Calculations on a Bi-for-Zr substitution (site 1 of 2) in HfZr3O8 (#25) (1 out of 6) with RPBE yield a total spin magnetic moment of the cell of 0.969 μ_B and a largest on-site spin moment of 0.142 μ_B.

In experiments on undoped ZnInGaO4 (R-3m), the band gap is 3.27 eV (powder, optical gap). Calculations on a neutral Ga vacancy in ZnInGaO4 (R3m) (28-atom cell) with AM05 yield a calculated largest eigenvalue gap in the neighborhood of the Fermi level of 1.489 eV and a calculated electronic gap between occupied and empty levels of 0.000 eV.

Calculations on the (1 1 0) surface plane of thortveitite-type Mg2As2O7 (t_film = 15.3 Å) with HSE06@PBE yield a calculated band gap of 5.40 eV.

With HSE06@PBE, we obtain for tetragonal BaWO4 a calculated smallest direct gap of 6.454 eV.

Experimentally, NiSi (Pnma) has a work function of 4.82 eV. Calculations on the (0 0 1) surface plane of MnP-type NiSi (#62) (t_film = 13.8 Å) with GGA-PBEsol yield a work function φ of 4.48 eV.

With PET-MAD-S 1.6 (machine-learned potential), we obtain for Pd2SeS3 (#7) a heat of formation of -0.36 eV/atom.

With r²SCAN, we obtain for a 2D sheet of CdBr2 an E_vac − E_CBM of 3.66 eV.

Calculations on the (0 0 1) surface plane of B1 InN (t_film = 4.7 Å) with LDA (remark: doubtful: it includes the strain energy of another functional's geometry) yield a γ_surf of 1.06 J m-2.

With SevenNet-0+D3(BJ) (machine-learned potential), we obtain for PbAl2O4 (#40) a heat of formation of -2.56 eV/atom.

Calculations on Ti4Ni4SnGeSi2 (#6) with r²SCAN yield a DOS near E_F (about ±0.4 eV) of 0.516 states/eV per atom.

Calculations on the (11-20) surface plane of Al2AsSb (#160) (t_film = 10.5 Å) with HSE06 yield an E_vac − E_CBM of 4.34 eV.

Calculations on Ga2AlP3 (#9) with r²SCAN yield an avg. distance from P to its 4 NNs of 2.364 Å.